Simulation summary

According to TM, K4SeS5 (space group Cm) has a volume of 26.5 Å³ per atom. At the PBEsol level, monoclinic Mg2V2O7 (space group C2/m) (-1.5% (100) biaxial strain, out-of-plane dimension fixed) shows a calculated band gap of 2.58 eV. According to r2SCAN, tetragonal MgCd2Zn2Se5 (space group I-4m2) (cell parameters taken from MgHg2Zn2Se5) has a calculated band gap of 1.54 eV. According to PBEsol, orthorhombic YScPdPt (space group Amm2) has a formation energy of -1.02 eV per atom. At the WC level, cubic ScIrAg6 (space group Fm-3m) (cell parameters taken from ScIrRh6) (remark: doubtful) shows a density of states within about 0.2 eV of the Fermi level of 0.506 states/eV per atom. At the PBEsol level, Sr2K2AsPO8 (space group Amm2) (on the lattice of Sr2Ag2AsPO8) shows a lowest optical phonon at the zone centre (negative if imaginary) of -81.46 cm⁻¹, a mean electronic relative permittivity of 2.921 and a long-wavelength refractive index (mean over directions) of 1.709. At the HSE06 level, rhombohedral ordered Mg0.5Hg0.5O (space group R-3m) shows an electron effective mass of 0.43 electron masses. At the PBEsol level, orthorhombic perovskite LaInO3 (-0.75% uniaxial strain parallel to [100]) shows a volume of 13.9 Å³ per atom. In experiments on unstrained LaInO3 (Pnma), the volume is 13.97 Å³/atom (295 K, diffraction). At the r²SCAN50 level, alpha-MgSO4 (under 7.5 GPa) shows a calculated smallest direct gap of 12.33 eV. According to r²SCAN+rVV10+SOC, rhombohedral Ir2TiAl4 (space group R-3m) (cell parameters taken from Ir2CuAl4) has a density of states within about 0.2 eV of the Fermi level of 0.288 states/eV per atom. At the r2SCAN level, orthorhombic GaAl3As3Sb (space group Pmm2) shows a hole mass (harmonic mean over directions) of 0.218 m_e. At the LDA level, tetragonal BeAg2SnTe4 (space group I-42m) (applied [100]–[001] shear of +1.5%) shows a density of states within about 0.2 eV of the Fermi level of 0.203 states/eV per atom.